[r²SCAN] ZrNi3Si2 in C2/m: magnetic moment = 0.0 μB/atom
[r2SCAN+rVV10] (011)-oriented SiSe surface in #62: semilocal ionisation energy = 4.69 eV, semilocal electron affinity = 4.27 eV
[r²SCAN] defect chalcopyrite CdAl2Te4 in I-4, (100) surface: ionization potential = 5.6 eV
[r2SCAN+rVV10] InAlBi2 in #115 (remark: with spin-orbit coupling): energy above competing phases = 42 meV/atom
[r²SCAN] (110)-oriented Ti3Mn2Rh surface in #123: work function = 4.4 eV
[r²SCAN] (013)-oriented Ca2Cu2Ga surface in #71: surface energy = 0.9 J/m2
[HSE] cubic Pb2ScTaO6 in #225: calculated least direct gap = 3.65 eV, calculated band gap with spin-orbit coupling = 3.26 eV, density = 9.13 g/cm³
[r2SCAN+rVV10] SnWO4 in #52: volume = 14 Å³/atom [expt.: volume = 13.65 Å³/atom (diffraction)]